According to r²SCAN, cubic ZrPdCuZn (space group F-43m, No. 216) has a cell volume per atom of 16 Å³/atom.
At the r²SCAN level, tetragonal EuPd2Sn2 (space group P4/nmm, No. 129) shows a cell volume per atom of 23 Å³/atom.
At the r²SCAN level, Pt3Ga2As (space group Cmcm) shows a cell volume per atom of 17 Å³/atom.
According to r²SCAN, tetragonal HfZrCuZn (space group P4mm, No. 99) has a cell volume per atom of 18 Å³/atom.
At the r2SCAN+rVV10 level, Ca6P3O (space group Cmc21) shows a cell volume per atom of 26 Å³/atom.
At the r²SCAN level, monoclinic KVO3 (space group P21/m, No. 11) shows a cell volume per atom of 19 Å³/atom. As measured, KVO3 (Pbcm) has a volume of 15.87 Å³/atom (diffraction).
At the r2SCAN+rVV10 level, triclinic C10H15N3OS (space group P-1, No. 2) shows a cell volume per atom of 9 Å³/atom.
According to r2SCAN+U, monoclinic CsV2O5 (space group P21/c, No. 14) has a cell volume per atom of 17 Å³/atom. In experiments on CsV2O5 (P21/c), the volume is 16.89 Å³/atom (diffraction).
At the r²SCAN level, Ca3Ga5Al6 (space group Pmmn) shows a cell volume per atom of 20 Å³/atom.
At the r2SCAN+rVV10 level, orthorhombic Ca3ScTe4 (space group Cmmm, No. 65) shows a cell volume per atom of 30 Å³/atom.
According to r²SCAN, orthorhombic V3MnRu4 (space group Pmmm, No. 47) has a cell volume per atom of 13 Å³/atom.
At the r2SCAN+rVV10 level, orthorhombic AuHI (space group Fmmm, No. 69) shows a cell volume per atom of 23 Å³/atom.
At the r2SCAN+rVV10 level, monoclinic C9H8Br2O3 (space group P21, No. 4) shows a cell volume per atom of 11 Å³/atom. In experiments on it, the volume is 11.20 Å³/atom (100 K, diffraction).
According to r²SCAN, L10 AgAu (space group P4/mmm, No. 123) has a cell volume per atom of 17 Å³/atom.
According to r²SCAN, Ba3WO6 (space group P21/c) has a cell volume per atom of 17 Å³/atom.
According to r2SCAN+rVV10, monoclinic RbTl2BSe3 (space group P21/m, No. 11) has a cell volume per atom of 28 Å³/atom.
At the r2SCAN+rVV10 level, Sr3Pd2Bi3 (space group Cmcm) shows a cell volume per atom of 29 Å³/atom.
At the r²SCAN level, NbCrMnAl (space group F-43m) shows a cell volume per atom of 14 Å³/atom.
At the r2SCAN+rVV10 level, monoclinic Ba2PtP3 (space group P21/c, No. 14) shows a cell volume per atom of 25 Å³/atom.
According to r2SCAN+rVV10, AgNb2Te4 (space group Pm) has a cell volume per atom of 26 Å³/atom.
According to r2SCAN+rVV10, monoclinic NaAsI3 (space group C2/m, No. 12) has a cell volume per atom of 39 Å³/atom.
At the r2SCAN+rVV10 level, tetragonal CsMgP (space group P4/nmm, No. 129) shows a cell volume per atom of 28 Å³/atom.
At the r²SCAN level, YSc2Se3 (space group Immm) shows a cell volume per atom of 22 Å³/atom.
At the r2SCAN+rVV10 level, C10H12CdN2O8S2 (space group P21/c) shows a cell volume per atom of 10 Å³/atom.